Calculated properties

| Formula | Space group | System | Theory | Remark | Result | observed |
|---|---|---|---|---|---|---|
| VGaCu4O8 | I-4m2, No. 119 | - | PBEsol | - | density of states within about 0.4 eV of the Fermi level 0.368 states/eV per atom; spin polarisation near the Fermi level -16.07 %; largest spin moment on one atom 0.425 μB | - |
| NbLaO4 | P-4m2, No. 115 | - | PBE | - | formation energy -2.83 eV/atom | - |
| trigonal Te | P3121 | +1.5% shear strain between [1-100] and [0001] | optB88-vdW | - | energy relative to the unstrained cell 1.116 meV/atom; shear stress 0.590 GPa | - |
| ordered In1.5Ga0.5O3 | R3, No. 146 | +3% biaxial (0001) strain at constant perpendicular cell length | PBE0@PBE | - | calculated band gap 2.80 eV | - |
| Al2GaScN4 | Pm, No. 6 | - | PBE | doubtful | hole mass (harmonic mean over directions) 1.550 m_e | - |
| cubic BaF2 | Fm-3m, No. 225 | uniaxially strained by +1.6% along [111] | PBE+D3 | - | calculated smallest direct gap 6.764 eV | unstrained BaF2 (fluorite, Fm-3m): smallest direct gap = 11.0 eV (single crystal, Γ15-Γ1 interband transition, above exciton peak, reflection spectra) |
| Na3H6TaO7 | R3, No. 146 | +2.4% biaxial (0001) strain at constant perpendicular cell length | PBEsol | - | mean electron effective mass 0.54 m_e | - |
| TaZrHf2Se8 | P2/m, No. 10 | uniaxially strained by -1% along [010] | PBE+D3(BJ) | doubtful | density of states within about 0.4 eV of the Fermi level 0.273 states/eV per atom | - |
| PbSnO2 | - | sheet, +1.5% uniaxial strain along a shortest lattice vector, other dimensions held | MACE-MPA-0 (machine-learned potential) | - | energy relative to the unstrained cell 0.837 meV/atom; uniaxial stress, positive in tension 0.446 N/m | - |
| 18R-ZnS | - | - | PBEsol | - | calculated band gap 2.11 eV | ZnS (phase not stated): band gap = 3.8 eV (n-type) |
| FeCo2CSn | P4/mmm, No. 123 | +1.5% (001) biaxial strain | PBE | - | strain normal to the (001) plane -1.057 % | - |
| Al3PAs2 | P3m1 | - | r²SCAN+rVV10 | - | transverse speed of sound in a polycrystal 3.760 km/s; elastic Debye temperature 444.6 K | - |
| NbCrCN | R3m, No. 160 | - | PET-OMat-S (machine-learned potential) | without LO-TO splitting | highest zone-center phonon frequency 645 cm-1 | - |
| BiNaS2 | R-3m, No. 166 | -0.8% (0001) biaxial strain | r²SCAN+D3(BJ) | doubtful | hole mass (harmonic mean over directions) 1.240 m_e | - |
| FeMgO2 | Pmmm, No. 47 | -0.5% (001) biaxial strain | LDA | doubtful | density of states within about 0.4 eV of the Fermi level 0.692 states/eV per atom | - |
| CuLaOTe | P4/nmm, No. 129 | - | HSE06 | - | calculated band gap 2.26 eV | band gap = 2.4 eV (powder, optical measurement) |
| δ-GaSe | P63mc, No. 186 | - | r²SCAN+D3(BJ)-ATM | without LO-TO splitting | highest zone-center phonon frequency 310 cm-1 | GaSe (ε, P-6m2): highest zone-centre phonon = 308 cm⁻¹ (298 K, A1' mode, Raman) |
| AlFeLa2O6 | R-3, No. 148 | - | PBE | - | volume 11.4 Å³/atom | - |
| LuCsS2 | P63/mmc, No. 194 | +3% biaxial (0001) strain at constant perpendicular cell length | TPSS | - | calculated smallest direct gap 3.022 eV | - |
| Ga2In4As3Sb3 | Amm2, No. 38 | under 4.5 GPa | r²SCAN+D3(BJ) | - | calculated band gap 0.00 eV | - |
| R8 Si | R-3 | +1% biaxial strain in the (0001) plane | PBEsol | - | lowest optical phonon at the zone centre (negative if imaginary) 124.6 cm⁻¹ | - |
| Sn2SiC | R3m, No. 160 | - | LDA | - | density 5.607 g/cm³; mean distance to the nearest neighbour 2.134 Å; lattice constant a 3.837 Å; lattice constant c 19.34 Å; mean distance from the Sn site to its first shell of neighbours 2.456 Å | - |
| NaHZnP2O7 | P-1, No. 2 | uniaxially strained by -1.5% along [100] | SevenNet-l3i5 (machine-learned potential) | - | volume 11.3 Å³/atom | unstrained NaHZnP2O7 (P-1): volume = 10.75 Å³/atom (diffraction) |
| GeSi2N4 | Pm | at 3 GPa | PBEsol | - | mean electron effective mass 0.42 m_e | - |